DFT results

CoMg$_{6}$O$_{8}$ (space group Fm$\bar{3}$m)
functional: r²SCAN
remark: the magnetic order is undecided
total magnetic moment per atom: 0.00 μB per atom

CsAlTe2 (space group C2/c)
functional: GGA-PBE
formation energy from the elements: -0.86 eV/atom

tetragonal YOF
functional: HSE
calculated band-gap energy: 6.64 eV
experiment: YOF (R-3m): band gap 7.2 eV (powder)

CsAuC$_{2}$N$_{2}$ (space group R$\bar{3}$m)
functional: r2SCAN+rVV10
calculated band-gap energy: 2.03 eV

La$_{2}$S$_{3}$ (space group Cmc2$_{1}$)
functional: HSE
calculated band-gap energy: 1.60 eV
experiment: La2S3 (phase not stated): band gap 2.91 eV

Cd(OH)2·H2O (space group Cmc21)
functional: HSE
calculated minimum direct energy gap: 4.13 eV

ordered FeSe$_{0.5}$S$_{1.5}$ (space group P2$_{1}$)
functional: r²SCAN
ρ: 5.73 g/cm³
energy relative to competing phases: 42 meV/atom
cohesive energy: 3.88 eV/atom

SnOsS (space group P21/c)
functional: r2SCAN+rVV10
total magnetic moment per atom: 0.00 μB per atom

BaCO$_{3}$ (space group P4bm)
functional: HSE
calculated band-gap energy: 5.43 eV

NaSnC6 (space group P-1), element: Sn
functional: r2SCAN+rVV10
span of ¹¹⁹Sn chemical isomer shifts among the tin sites: 0.00 mm/s
peak separation of the ¹¹⁹Sn quadrupole doublet: 1.26 mm/s

AlPt$_{2}$Y (space group P6$_{3}$/mmc)
functional: r²SCAN
ρ: 11.14 g/cm³
cohesive energy: 6.00 eV/atom
DOS at the Fermi level: 0.41 per eV per atom

AuRhMgLi (space group F$\bar{4}$3m)
functional: r²SCAN
formation energy from the elements: -0.44 eV/atom

Sb$_{4}$Te$_{2}$Se (space group R$\bar{3}$m)
functional: GGA-PBE
mean atomic volume: 31.9 Å3/atom

BiAgCs$_{4}$Se (space group R3m)
functional: r²SCAN
ρ: 4.33 g/cm³
energy relative to competing phases: 76 meV/atom
cohesive energy: 2.21 eV/atom

MnPbF$_{6}$ (space group R$\bar{3}$m)
functional: r²SCAN
r²SCAN-calculated μ_0M_s: 0.00 T

TaC (space group P6$_{3}$/mmc)
functional: r²SCAN
ρ: 14.20 g/cm³
energy relative to competing phases: 52 meV/atom
cohesive energy: 8.42 eV/atom
DOS at the Fermi level: 0.29 per eV per atom
experiment: TaC (B1, Fm-3m): cohesive energy 1635 kJ/mol; TaC (fcc, Fm-3m): density 14.5 g/cm³

HfNiBi$_{2}$O$_{6}$ (space group R3)
functional: r²SCAN
total magnetic moment per atom: 0.00 μB per atom

Ga$_{8}$CoV (space group Fd$\bar{3}$m)
functional: r²SCAN
total magnetic moment per atom: 0.17 μB per atom

LiOH (space group P1)
functional: r2SCAN+rVV10
formation energy from the elements: -1.62 eV/atom
experiment: LiOH (tetragonal, P4/nmm): formation enthalpy -484.9 kJ/mol (298 K)

Pt$_{2}$HgI$_{6}$ (space group P2$_{1}$/c), spin polarisation off
functional: r2SCAN+rVV10
formation energy from the elements: -0.18 eV/atom

(NS2F2)(AsF6) (space group P21/m)
functional: r2SCAN+D4
total magnetic moment per atom: 0.00 μB per atom

Ru$_{3}$VRb$_{2}$As$_{4}$ (space group P4$_{2}$/mcm)
functional: r2SCAN+rVV10
ρ: 6.02 g/cm³
energy relative to competing phases: 45 meV/atom
cohesive energy: 4.35 eV/atom
DOS at the Fermi level: 0.41 per eV per atom

Re$_{6}$SiB$_{2}$ (space group Pbcn)
functional: r²SCAN
mean atomic volume: 12.2 Å3/atom

H$_{4}$POCl (space group Cm)
functional: r2SCAN+rVV10
formation energy from the elements: -0.59 eV/atom